Calculated properties

At the r²SCAN level, Sc4SiGeS2 in I-4m2 shows an e-ph resistivity at room temperature (I ∥ ab) of 25.40 μΩ·cm, a ρ<sub>ph</sub>(300 K) along c of 23.46 μΩ·cm, an electron-phonon interaction constant lambda of 0.140 and an electron mean free path at room temperature of 18.26 nm.
According to r²SCAN, Zr2TiNbGe2 in P-4m2 has an e-ph resistivity at room temperature (I ∥ ab) of 28.59 μΩ·cm, a ρ<sub>ph</sub>(300 K) along c of 52.99 μΩ·cm, an electron-phonon interaction constant lambda of 0.345 and an electron mean free path at room temperature of 5.120 nm.
At the r²SCAN level, the Zr-Ru compound Zr<sub>2</sub>Ru in I4/mmm, tetragonal shows an e-ph resistivity at room temperature (I ∥ ab) of 20.62 μΩ·cm, a ρ<sub>ph</sub>(300 K) along c of 55.81 μΩ·cm, an electron-phonon interaction constant lambda of 0.534 and an electron mean free path at room temperature of 4.596 nm.
At the r²SCAN level, Y3Cu2Ag in P4/mmm (on the lattice of Y3Au2Ag) shows an e-ph resistivity at room temperature (I ∥ ab) of 28.36 μΩ·cm, a ρ<sub>ph</sub>(300 K) along c of 32.17 μΩ·cm, an electron-phonon interaction constant lambda of 0.481 and an electron mean free path at room temperature of 4.970 nm.
At the r²SCAN level, Lu<sub>2</sub>SbTe in R3m, rhombohedral (same cell size and shape as Y<sub>2</sub>SbTe) shows an e-ph resistivity at room temperature (I ∥ ab) of 93.89 μΩ·cm, a ρ<sub>ph</sub>(300 K) along c of 568.9 μΩ·cm, an electron-phonon interaction constant lambda of 0.905 and an electron mean free path at room temperature of 2.150 nm.
According to GGA-PBEsol, the Nb-Ir-Cu compound Nb<sub>2</sub>IrCu in P4/mmm, tetragonal (same cell size and shape as Nb<sub>2</sub>IrPd) has an e-ph resistivity at room temperature (I ∥ ab) of 23.77 μΩ·cm, a ρ<sub>ph</sub>(300 K) along c of 36.41 μΩ·cm, an electron-phonon interaction constant lambda of 0.945 and an electron mean free path at room temperature of 3.228 nm.
Experimentally, unstrained NbO (NaCl type, Pm-3m) has a resistivity of 13 μΩ cm (300 K). Experimentally, unstrained NbO (Pm-3m) has a resistivity of 21 μΩ cm (295 K). According to r²SCAN, niobium oxide (NbO) in Pm-3m, cubic (uniaxial strain ε = -1% along [111]) has an e-ph resistivity at room temperature (I ∥ ab) of 18.31 μΩ·cm, a ρ<sub>ph</sub>(300 K) along c of 17.86 μΩ·cm, an electron-phonon interaction constant lambda of 0.518 and an electron mean free path at room temperature of 8.272 nm.
According to r²SCAN, the Sr-Ti-Ir compound SrTiIr in P4/nmm, tetragonal has an e-ph resistivity at room temperature (I ∥ ab) of 66.95 μΩ·cm, a ρ<sub>ph</sub>(300 K) along c of 322.0 μΩ·cm, an electron-phonon interaction constant lambda of 0.804 and an electron mean free path at room temperature of 2.683 nm.
At the GGA-PBEsol level, hafnium tantalum titanium nitride (HfTa<sub>2</sub>Ti<sub>3</sub>N<sub>6</sub>) in P-6m2, hexagonal shows an e-ph resistivity at room temperature (I ∥ ab) of 73.40 μΩ·cm, an electron-phonon interaction constant lambda of 0.461 and an electron mean free path at room temperature of 4.019 nm.
At the r²SCAN level, Zr<sub>3</sub>C<sub>2</sub>N in I4/mmm, tetragonal shows an e-ph resistivity at room temperature (I ∥ ab) of 15.68 μΩ·cm, a ρ<sub>ph</sub>(300 K) along c of 15.46 μΩ·cm, an electron-phonon interaction constant lambda of 0.422 and an electron mean free path at room temperature of 9.881 nm.
According to r²SCAN, the La-Sc compound La<sub>4</sub>Sc in I4/m, tetragonal (remark: doubtful) has an e-ph resistivity at room temperature (I ∥ ab) of 204.2 μΩ·cm, a ρ<sub>ph</sub>(300 K) along c of 148.8 μΩ·cm, an electron-phonon interaction constant lambda of 1.586 and an electron mean free path at room temperature of 0.922 nm.
According to r²SCAN, Sc<sub>2</sub>AsS in R-3m, rhombohedral has an e-ph resistivity at room temperature (I ∥ ab) of 19.17 μΩ·cm, a ρ<sub>ph</sub>(300 K) along c of 17.36 μΩ·cm, an electron-phonon interaction constant lambda of 0.318 and an electron mean free path at room temperature of 7.892 nm.
According to r²SCAN, Ba<sub>2</sub>Al<sub>4</sub>Si<sub>3</sub>Sn in P-4m2, tetragonal has an e-ph resistivity at room temperature (I ∥ ab) of 16.53 μΩ·cm, a ρ<sub>ph</sub>(300 K) along c of 253.1 μΩ·cm, an electron-phonon interaction constant lambda of 0.582 and an electron mean free path at room temperature of 6.537 nm.
At the r²SCAN level, tungsten cobalt phosphide (WCoP) in P-62m, hexagonal shows an e-ph resistivity at room temperature (I ∥ ab) of 71.45 μΩ·cm, a ρ<sub>ph</sub>(300 K) along c of 81.76 μΩ·cm, an electron-phonon interaction constant lambda of 0.534 and an electron mean free path at room temperature of 2.938 nm.
At the GGA-PBEsol level, SrMgCu2Ge2 in P-3m1 (on the lattice of SrMgZn2Ge2) shows an e-ph resistivity at room temperature (I ∥ ab) of 21.64 μΩ·cm, a ρ<sub>ph</sub>(300 K) along c of 36.97 μΩ·cm, an electron-phonon interaction constant lambda of 0.439 and an electron mean free path at room temperature of 6.575 nm.
At the r²SCAN level, the Sr-Ni-Cu-Ga compound SrNiCuGa in R3m, rhombohedral shows an e-ph resistivity at room temperature (I ∥ ab) of 8.315 μΩ·cm, a ρ<sub>ph</sub>(300 K) along c of 49.53 μΩ·cm, an electron-phonon interaction constant lambda of 0.327 and an electron mean free path at room temperature of 10.40 nm.
At the r²SCAN level, Ti<sub>2</sub>BP in P6<sub>3</sub>/mmc, hexagonal shows an e-ph resistivity at room temperature (I ∥ ab) of 16.63 μΩ·cm, a ρ<sub>ph</sub>(300 K) along c of 19.07 μΩ·cm, an electron-phonon interaction constant lambda of 0.226 and an electron mean free path at room temperature of 11.36 nm.
At the GGA-PBEsol level, CaNi2As2 in I4/mmm shows an e-ph resistivity at room temperature (I ∥ ab) of 30.32 μΩ·cm, a ρ<sub>ph</sub>(300 K) along c of 14.72 μΩ·cm, an electron-phonon interaction constant lambda of 0.445 and an electron mean free path at room temperature of 5.902 nm.
According to r²SCAN, the Sr-Zn-Ag compound SrZn<sub>2</sub>Ag<sub>3</sub> in P6/mmm, hexagonal has an e-ph resistivity at room temperature (I ∥ ab) of 12.89 μΩ·cm, a ρ<sub>ph</sub>(300 K) along c of 6.402 μΩ·cm, an electron-phonon interaction constant lambda of 0.339 and an electron mean free path at room temperature of 13.71 nm.
At the r²SCAN level, TaNbSi<sub>3</sub>C<sub>5</sub> in P3m1, trigonal (at p = 1.5 GPa) shows an e-ph resistivity at room temperature (I ∥ ab) of 122.7 μΩ·cm, a ρ<sub>ph</sub>(300 K) along c of 629.2 μΩ·cm, an electron-phonon interaction constant lambda of 1.495 and an electron mean free path at room temperature of 1.849 nm.
According to r²SCAN, the Pt-Au-Cu compound Pt<sub>2</sub>AuCu in P4mm, tetragonal has an e-ph resistivity at room temperature (I ∥ ab) of 6.903 μΩ·cm, a ρ<sub>ph</sub>(300 K) along c of 8.618 μΩ·cm, an electron-phonon interaction constant lambda of 0.248 and an electron mean free path at room temperature of 14.09 nm.
At the GGA-PBEsol level, hafnium titanium nitride (Hf<sub>2</sub>TiN<sub>2</sub>) in R3m, rhombohedral (same cell size and shape as Hf<sub>2</sub>ZrN<sub>2</sub>) shows an e-ph resistivity at room temperature (I ∥ ab) of 150.1 μΩ·cm, a ρ<sub>ph</sub>(300 K) along c of 153.6 μΩ·cm, an electron-phonon interaction constant lambda of 1.136 and an electron mean free path at room temperature of 1.519 nm.
At the GGA-PBEsol level, CaRhGeSi2 in I4mm (on the lattice of SrRhGeSi2) shows an e-ph resistivity at room temperature (I ∥ ab) of 39.51 μΩ·cm, a ρ<sub>ph</sub>(300 K) along c of 32.74 μΩ·cm, an electron-phonon interaction constant lambda of 0.598 and an electron mean free path at room temperature of 5.161 nm.
According to r²SCAN, the Ba-Lu-Pd-Ga compound BaLuPd<sub>2</sub>Ga<sub>2</sub> in P-3m1, trigonal has an e-ph resistivity at room temperature (I ∥ ab) of 29.12 μΩ·cm, a ρ<sub>ph</sub>(300 K) along c of 127.6 μΩ·cm, an electron-phonon interaction constant lambda of 0.580 and an electron mean free path at room temperature of 4.017 nm.
At the GGA-PBEsol level, the Ba-Pt-Cu compound BaPtCu in P-6m2, hexagonal shows an e-ph resistivity at room temperature (I ∥ ab) of 9.542 μΩ·cm, a ρ<sub>ph</sub>(300 K) along c of 31.38 μΩ·cm, an electron-phonon interaction constant lambda of 0.163 and an electron mean free path at room temperature of 15.59 nm.
According to r²SCAN, Hf3NbC4 in P4/mmm (on the lattice of Hf3ZrC4) has an e-ph resistivity at room temperature (I ∥ ab) of 31.42 μΩ·cm, a ρ<sub>ph</sub>(300 K) along c of 21.57 μΩ·cm, an electron-phonon interaction constant lambda of 0.627 and an electron mean free path at room temperature of 6.681 nm.
At the r²SCAN level, the Rh-Pd-Sn compound Rh<sub>2</sub>PdSn in I4/mmm, tetragonal shows an e-ph resistivity at room temperature (I ∥ ab) of 32.69 μΩ·cm, a ρ<sub>ph</sub>(300 K) along c of 21.72 μΩ·cm, an electron-phonon interaction constant lambda of 0.543 and an electron mean free path at room temperature of 3.799 nm.
According to r²SCAN, the Ca-Y compound CaY<sub>3</sub> in P4/mmm, tetragonal has an e-ph resistivity at room temperature (I ∥ ab) of 107.2 μΩ·cm, a ρ<sub>ph</sub>(300 K) along c of 124.7 μΩ·cm, an electron-phonon interaction constant lambda of 0.620 and an electron mean free path at room temperature of 1.923 nm.
At the r²SCAN level, the Mg-Ag-Zn compound Mg<sub>6</sub>AgZn in I4/mmm, tetragonal shows an e-ph resistivity at room temperature (I ∥ ab) of 7.016 μΩ·cm, a ρ<sub>ph</sub>(300 K) along c of 8.212 μΩ·cm, an electron-phonon interaction constant lambda of 0.351 and an electron mean free path at room temperature of 15.55 nm.
According to r²SCAN, zirconium vanadium carbide (Zr<sub>4</sub>V<sub>2</sub>C<sub>3</sub>) in P31m, trigonal (same cell size and shape as Nb<sub>4</sub>V<sub>2</sub>C<sub>3</sub>) has an e-ph resistivity at room temperature (I ∥ ab) of 80.26 μΩ·cm, a ρ<sub>ph</sub>(300 K) along c of 73.14 μΩ·cm, an electron-phonon interaction constant lambda of 0.552 and an electron mean free path at room temperature of 2.503 nm.
According to GGA-PBEsol, InGaTe2 in P4/mmm (at 1.5 GPa) has an e-ph resistivity at room temperature (I ∥ ab) of 21.41 μΩ·cm, a ρ<sub>ph</sub>(300 K) along c of 19.30 μΩ·cm, an electron-phonon interaction constant lambda of 0.715 and an electron mean free path at room temperature of 7.308 nm.
At the r²SCAN level, the Pt-Ag compound Pt<sub>5</sub>Ag<sub>3</sub> in R-3m, rhombohedral shows an e-ph resistivity at room temperature (I ∥ ab) of 7.369 μΩ·cm, a ρ<sub>ph</sub>(300 K) along c of 9.657 μΩ·cm, an electron-phonon interaction constant lambda of 0.259 and an electron mean free path at room temperature of 11.48 nm.